Computed values

HSE12 predicts that C22F14 (P21/c) has a computed band gap of 1.25 eV. In the lab, C22F14 (P21/c) shows an optical gap of 1.78 eV (film, spectroscopic ellipsometry).